First-principles data

crystal  space group  case  theory  remark  result  expt.
AuIn5S4Se4  P-42m  -  EV93  -  computed minimum vertical band gap 0.734 eV  -
Ti7Mo  P4/mmm  -  PET-OMat-S (machine-learned potential)  -  volume 16.9 Å³/atom  -
ZnHgTe2  P3m1  -  PBEsol  -  formation energy per atom -0.25 eV atom⁻¹  -
Li2ZnSnSTe3  Cm  -  r²SCAN  -  volume 28.3 Å³/atom  -
HgCd3O4  Pmmm  -  PBEsol  -  computed energy gap 0.00 eV  -
SnZn4Te5  P3m1  -  LDA  -  volume 29.8 Å³/atom  -
CoZn2  P-3m1  -  r²SCAN  -  density 8.233 g/cm^3; mean nearest-neighbour distance 2.545 Å; unit-cell edge length a 2.633 Å; c lattice constant 6.374 Å; mean bond length between the Co site and its 12 nearest neighbours 2.589 Å  -
In2BP3  I-4m2  under uniaxial strain of -1.5% in the [001] direction  PBEsol  -  lowest optical phonon frequency at Γ (imaginary shown as negative) 50.49 1/cm; Tr(κ_L)/3 at 300 K 11.15 W/m·K; κ_ph(300 K) perpendicular to the c axis 12.63 W/m·K; isotopically pure lattice thermal conductivity κ_pure at 300 K, averaged over x, y and z 11.20 W/m·K  -
VWSi2C4  P3m1  -  BLYP  -  computed energy gap 0.00 eV  -
CaZn2GaAl  Imm2  -  r²SCAN  -  formation energy per atom -0.38 eV atom⁻¹  -
ZrPd2Au  I4/mmm  pressure: 10 GPa  HSE06  -  volume 15.8 Å³/atom  -
In6NP4As  R3  -  GAM  -  formation energy per atom 0.05 eV atom⁻¹  -
Mg2IrCu3  R-3m  -  LAK  -  density of states N(E) averaged over approximately E_F ± 0.2 eV 0.419 states/eV per atom  -
Mg2CdO3  P-3m1  pressure: 6 GPa  GW (G0W0@r²SCAN)  -  computed minimum vertical band gap 4.419 eV  -
K3PS3  R3m  -  r²SCAN  -  volume 27.4 Å³/atom  -
Nb4Rh  I4/m  -  PBEsol  -  density of states N(E) averaged over approximately E_F ± 0.2 eV 0.720 states/eV per atom  -
InAlP2  P-4m2  -  PBEsol+D3(BJ)-ATM+SOC  -  computed energy gap 1.28 eV  In0.5Al0.5P (zincblende random alloy, F-43m): smallest direct gap = 2.6 eV (film, low-temperature optical absorption)
InAl3P2Sb2  Cm  -  HSE06  -  average distance d_avg from P to the 4 nearest atoms 2.475 Å  -
Hf3S4Te2  C2/m  -  HSE06+D3(BJ)  -  volume 24.5 Å³/atom  -
MgCd4TeS4  Imm2  -  PBEsol  -  harmonic mean of the directional hole effective masses 0.366 m₀; highest Γ-point phonon frequency of the simulation cell 351.2 1/cm; ΔE_mix vs. Imm2 MgCd4Te5 and Imm2 MgCd4S5 35.73 meV per atom  -
3R-molybdenum disulfide  -  under uniaxial strain of +3% in the [11-20] direction  GFN1-xTB (tight binding)  doubtful: it relaxed to a cell whose proportions differ from the given one's by over 8%  volume 18.1 Å³/atom  unstrained MoS2 (R3m): volume = 17.73 Å³/atom (diffraction)
CsRbGeF4Br2  I-4m2  -  HSE12s  -  aggregate shear-wave velocity V_S 1.135 km/s; Debye characteristic temperature from elastic data 125.8 K  -
indium bismuthide  P4/nmm  -  BEEF-vdW  -  density of states N(E) averaged over approximately E_F ± 0.4 eV 0.419 states/eV per atom  -
TiCoGe  P-62m  biaxial ε_∥ = +1.2%, (0001) plane  PBEsol  -  out-of-plane strain normal to (0001) -1.428 %  -
La3YS6  P3m1  -  MACE-MPA-0 (machine-learned potential)  -  formation energy per atom -2.10 eV atom⁻¹  -
W2RuNi  P4/mmm  -  PET-OMat-S (machine-learned potential)  -  G_VRH 119.8 GPa; E_VRH 313.8 GPa; C11 353.9 GPa; C12 265.8 GPa; C13 203.4 GPa; C33 418.1 GPa  -
KScSe2  R3m  -  HSE06  -  computed energy gap 2.42 eV  -
L12 NbRu3  Pm-3m  under uniaxial strain of -1% in the [001] direction  r²SCAN  without LO-TO splitting  highest optical phonon frequency at Γ 204 1/cm  -
Ta3GaC2  P63/mmc  -  PBEsol  -  density of states N(E) averaged over approximately E_F ± 0.4 eV 0.225 states/eV per atom; G_VRH 158.7 GPa; E_VRH 391.3 GPa; C11 460.3 GPa; C12 136.4 GPa; C13 155.3 GPa  -
Mn3Pt2  P4/mmm  under uniaxial strain of +1% in the [100] direction  WC  not the ground state; doubtful  magnetic moment per atom 1.81 Bohr magnetons per atom  -
CaRu3SnGe  P-6m2  -  PBEsol  without LO-TO splitting  highest optical phonon frequency at Γ 285 1/cm  -
Ba2Sb  Fm-3m  -  PBEsol  -  density of states N(E) averaged over approximately E_F ± 0.2 eV 0.908 states/eV per atom; mean Fermi velocity ⟨v_F⟩ 3.153 10⁵ m/s; G_VRH 8.85 GPa; E_VRH 23.92 GPa; C11 45.24 GPa; C12 17.58 GPa  -